According to MS1, MgSn₃ [#123] has a mean density of states in a window of roughly ±0.4 eV centred on EF of 0.453 states/eV per atom. In experiments on LaFeO3 (orthorhombic perovskite, Pnma), the ordered moment is 4.6 μB (for Fe). According to DFT (PBEsol), LaFeO₃ (lanthanum orthoferrite) [#74] has a mean density of states in a window of roughly ±0.2 eV centred on EF of 0.523 states/eV per atom, a spin polarization near EF of -61.02 % and a max. atomic spin moment ms of 2.456 μB. At the HISS+SOC level, C₂CsPtRb [#156] shows a CBM effective mass of 0.41 m_e. At the DFT (PBEsol) level, Cu₂O₂Se₂SiZn [#42] (external pressure of 8 GPa) shows a calculated E_gap of 0.0 eV. According to MS2, CdMgSeTe [#123] (remark: doubtful: it includes the strain energy of another functional's geometry) has an enthalpy of formation of -0.7 eV atom⁻¹. At the MACE-MPA-0 (machine-learned potential) level, Sr2RhMnN [P4/mmm] shows a bulk elastic modulus of 50 GPa. At the vdW-DF-C09 level, Cd₂SSe₃Zn₂ [#156] shows a hole eff. mass (directional harmonic avg.) of 0.291 m_e. At the DFT (PBEsol) level, CoHfIrSc [#216] (+1% isotropic strain within the (110) plane) shows a net magnetic moment μ of 0.2 μ_B/atom. At the r2SCAN meta-GGA level, BrI₆K [#166] shows a CBM effective mass of 0.23 m_e. At the DFT (PBEsol) level, N₃TiVZr [#156] (-4.5% isotropic strain within the (112̄0) plane) shows a volume of 9 A^3/atom. At the r2SCAN meta-GGA level, FePd₄V [#65] (remark: doubtful: it includes the strain energy of another functional's geometry) shows an enthalpy of formation of -0.2 eV atom⁻¹. According to r2SCAN meta-GGA, Ni₄Pt₅Ti [#123] (remark: doubtful) has an enthalpy of formation of -0.3 eV atom⁻¹. According to MACE-MPA-0 (machine-learned potential), HfN₄Ti₂Zr [#160] (external pressure of 3 GPa) has a volume of 11 A^3/atom. At the WC level, AlPt₇ [#225] (external pressure of 2 GPa) shows a calculated E_gap of 0.0 eV. At the r2SCAN meta-GGA level, IrCo2Cu2Al [Imm2] shows a net magnetic moment μ of 0.7 μ_B/atom. According to r2SCAN meta-GGA, FeGa₄Ir₃ [#229] has a calculated E_gap of 0.0 eV. At the EAM (force field) level, ZrPd8 [I4/mmm] shows a lowest zone-center optical phonon frequency (negative if imaginary) of 86.94 cm-1. At the PET-OMat-S (machine-learned potential) level, Mg4CoSTe4 [I-4] shows a stiffness matrix element C44 of 20.37 GPa, a Voigt-Reuss-Hill Poisson ratio ν_VRH of 0.336, a vL (polycrystal) of 3.957 km s⁻¹, a polycrystalline transverse sound velocity of 1.967 km s⁻¹ and a Debye temperature from elastic constants of 210.8 K. According to DFT (PBEsol), BiGeI₆Tl [#149] (remark: without LO-TO splitting) has a highest phonon wavenumber at q = 0 (without LO–TO splitting) of 141 cm-1. According to GAM, KLiO₂Zn [#12] has a calculated smallest direct gap of 2.591 eV. At the DFT (PBEsol) level, Pt₄RhV₃ [#38] (external pressure of 16 GPa) shows a mean density of states in a window of roughly ±0.2 eV centred on EF of 0.936 states/eV per atom. At the rVV10 level, C₈H₄Cr₂Te₈P₂ [#64] (remark: doubtful) shows a CBM effective mass of 0.59 m_e. According to r2SCAN meta-GGA, Mg2Mn2S3Te [Cm] (spins parallel) has a volume of 25 A^3/atom. At the DFT-LDA level, CdPb₂SnTe₄ [#160] shows a calculated E_gap of 0.2 eV.